With HISS, we obtain for PdBaTe [P-6m2, No. 187] a calculated largest energy gap near the Fermi level of 0.771 eV and a calculated occupied-unoccupied gap of 0.771 eV.
Calculations on a neutral Cu vacancy (site 1 of 2) in Cu3VS2Te2 [Cmm2] (32-atom cell) with hybrid DFT (HSE06) yield a calculated largest energy gap near the Fermi level of 1.133 eV and a calculated occupied-unoccupied gap of 0.000 eV.
With HSE06+D3(BJ), we obtain for gallium(III) selenide [C2/m, No. 12] a calculated largest energy gap near the Fermi level of 1.989 eV and a calculated occupied-unoccupied gap of 1.989 eV. Measurements on Ga2Se3 (phase not stated) find a band gap of 2.0 eV.
Calculations on an Ir_Si center in β-cristobalite silica [I-42d, No. 122] (12.5% Ir) with hybrid DFT (HSE06) yield a calculated largest energy gap near the Fermi level of 2.426 eV, a calculated occupied-unoccupied gap of 2.426 eV, a net μ_spin per cell of 1 μB and a maximum spin magnetic moment on a single atom of 0.499 μB. Experimentally, undoped SiO2 (phase not stated) has a band gap of 9.0 eV (300 K).
With DFT (LDA), we obtain for a Si_In center (site 4 of 4) in In4ScN5 [Cm, No. 8] (1 in 12) a calculated largest energy gap near the Fermi level of 0.640 eV and a calculated occupied-unoccupied gap of 0.000 eV.
Calculations on Al substituting for Sn in SnGe7 [P-4m2] (1 in 4) with hybrid DFT (HSE06) yield a calculated largest energy gap near the Fermi level of 0.338 eV and a calculated occupied-unoccupied gap of 0.000 eV. Experiment gives SnGe7 (alloy, Fd-3m) a band gap of 0.46 eV (film, 295 K, photoluminescence peak).
Calculations on thortveitite-type indium germanate [C2/m, No. 12] with TM yield a calculated largest energy gap near the Fermi level of 2.241 eV and a calculated occupied-unoccupied gap of 2.241 eV. Experiment gives it a band gap of 4.43 eV.
With hybrid DFT (HSE06), we obtain for BaCa2MgSi2O8 [P-3] a calculated largest energy gap near the Fermi level of 6.935 eV and a calculated occupied-unoccupied gap of 6.935 eV.
With hybrid DFT (HSE06), we obtain for an In_Sn center in SnGeS2Se2 [P21/m, No. 11] (1 in 4) (remark: doubtful) a calculated largest energy gap near the Fermi level of 0.409 eV and a net μ_spin per cell of 1 μB.
With DD-PBE0, we obtain for a Sb_P center (8-fold site) in HgSr2P2 [Cmc21, No. 36] (1 in 12) a calculated largest energy gap near the Fermi level of 0.863 eV and a calculated occupied-unoccupied gap of 0.863 eV.
With hybrid DFT (HSE06), we obtain for Ag substituting for Cu in Cu2HgSnTe4 [I-42m] (1 in 8) a calculated largest energy gap near the Fermi level of 0.417 eV and a calculated occupied-unoccupied gap of 0.417 eV.
With hybrid DFT (HSE06), we obtain for BiLi2NaBr6 [R3, No. 146] a calculated largest energy gap near the Fermi level of 4.192 eV and a calculated occupied-unoccupied gap of 4.192 eV.
With B3PW91, we obtain for aluminium vanadate [F-43m, No. 216] a calculated largest energy gap near the Fermi level of 5.236 eV and a calculated occupied-unoccupied gap of 5.236 eV.
With DFT (r2SCAN), we obtain for Cl substituting for S (site 4 of 7) in HgZn7S7Te [Pm] (14.3% Cl) a calculated largest energy gap near the Fermi level of 0.477 eV and a calculated occupied-unoccupied gap of 0.000 eV.
Calculations on a neutral V_S center in Cs3PS3 [R3m, No. 160] (28-atom cell) with r2SCAN+rVV10 yield a calculated largest energy gap near the Fermi level of 1.338 eV and a calculated occupied-unoccupied gap of 1.338 eV.
With hybrid DFT (HSE06), we obtain for Hg substituting for Zn (site 5 of 6) in Zn6STe5 [Pm] (1 in 12) a calculated largest energy gap near the Fermi level of 1.534 eV and a calculated occupied-unoccupied gap of 1.534 eV.
With hybrid DFT (HSE06), we obtain for a Ni_Zn center in In2ZnS2Se2 [P1, No. 1] (1 in 5) a calculated largest energy gap near the Fermi level of 2.192 eV, a calculated occupied-unoccupied gap of 2.192 eV, a net μ_spin per cell of 2 μB and a maximum spin magnetic moment on a single atom of 1.548 μB.
Calculations on a neutral V_Ag center in Au2AgCsSe2 [C2/m, No. 12] (36-atom cell) with hybrid DFT (HSE06) (remark: doubtful: the moment doesn't fit the electron count, so bands are partly filled on this k-mesh) yield a calculated largest energy gap near the Fermi level of 2.183 eV, a calculated occupied-unoccupied gap of 0.000 eV, a net μ_spin per cell of 0.750 μB and a maximum spin magnetic moment on a single atom of 0.156 μB.
Calculations on magnesium cyanamide [P63/mmc, No. 194] with PBEsol0 yield a calculated largest energy gap near the Fermi level of 5.720 eV and a calculated occupied-unoccupied gap of 5.720 eV.
Calculations on a Se_C center in CN [Pnnm, No. 58] (6.25% Se) with PBEsol+D3 yield a calculated largest energy gap near the Fermi level of 1.357 eV and a calculated occupied-unoccupied gap of 1.357 eV.
With hybrid DFT (HSE06), we obtain for a neutral V_I center (2-fold site) in Zr6CI12 [R-3, No. 148] (38-atom cell) a calculated largest energy gap near the Fermi level of 0.732 eV, a calculated occupied-unoccupied gap of 0.732 eV, a net μ_spin per cell of 1 μB and a maximum spin magnetic moment on a single atom of 0.222 μB.
Calculations on SnHgCu2S4 [I-42m, No. 121] with TASK yield a calculated largest energy gap near the Fermi level of 0.330 eV and a calculated occupied-unoccupied gap of 0.330 eV. When it is measured, the band gap is 0.83 eV (powder, UV/Vis/NIR diffuse reflectance).
With hybrid DFT (HSE06), we obtain for InGa3N4 [P3m1] a calculated largest energy gap near the Fermi level of 1.840 eV and a calculated occupied-unoccupied gap of 1.840 eV. As measured, In0.25Ga0.75N (alloy, wurtzite, P63mc) has a band gap of 2.71 eV (film, spectroscopic ellipsometry).
With MS1, we obtain for C substituting for S (site 3 of 6) in HP2-SiS2 [P21/c] (1 in 24) a calculated largest energy gap near the Fermi level of 2.193 eV and a calculated occupied-unoccupied gap of 2.193 eV.
With HISS, we obtain for a sheet of silicon diarsenide a calculated largest energy gap near the Fermi level of 2.432 eV and a calculated occupied-unoccupied gap of 2.432 eV.
With hybrid DFT (HSE06), we obtain for a neutral V_O center (site 5 of 9) in LuY3La2O9 [P3m1, No. 156] (45-atom cell) a calculated largest energy gap near the Fermi level of 3.088 eV and a calculated occupied-unoccupied gap of 2.005 eV.
With DFT-PBEsol, we obtain for a Pt_Ga center (site 1 of 2) in 3R-gallium selenide (1 in 14) (remark: doubtful) a calculated largest energy gap near the Fermi level of 0.216 eV. As measured, undoped GaSe (R3m) has a band gap of 2.01 eV (295 K, photoluminescence peak).
With DD-RSH-CAM, we obtain for GaInN2 [Pm, No. 6] a calculated largest energy gap near the Fermi level of 1.411 eV and a calculated occupied-unoccupied gap of 1.411 eV. In the lab, In0.5Ga0.5N (alloy, wurtzite, P63mc) shows a band gap of 1.75 eV (film, 295 K, optical absorption).
With hybrid DFT (HSE06), we obtain for a Pt_Zn center in IGZO [R3m, No. 160] (1 in 4) a calculated largest energy gap near the Fermi level of 1.247 eV and a calculated occupied-unoccupied gap of 1.247 eV. Measurements on undoped InGaZnO4 (R-3m) find a band gap of 3.27 eV (powder, optical gap).
Calculations on RbKLi2Se2 [P4mm] with hybrid DFT (HSE06) yield a calculated largest energy gap near the Fermi level of 3.355 eV and a calculated occupied-unoccupied gap of 3.355 eV.
With WC, we obtain for a neutral V_F center in CaH2F4 [Fddd, No. 70] (28-atom cell) a calculated largest energy gap near the Fermi level of 2.579 eV and a calculated occupied-unoccupied gap of 2.579 eV.
Calculations on a Cd_Ca center in Tl2CaO4 [Cmcm, No. 63] (1 in 6) with hybrid DFT (HSE06) yield a calculated largest energy gap near the Fermi level of 0.916 eV and a calculated occupied-unoccupied gap of 0.916 eV.